How well do first-principles methods describe thiospinel CoRh2S4?

Néel temperature. Measurements give 400 K (spinel) and 418 K (for Co, of the Co moments). Calculations give 262 K with r²SCAN and 262 K with r2SCAN linear response, Monte Carlo.

Curie-Weiss temperature. In the lab it is -400 K (spinel, Curie-Weiss range 450-800 K). Calculations give -265 K with r²SCAN and -265 K with r2SCAN linear response.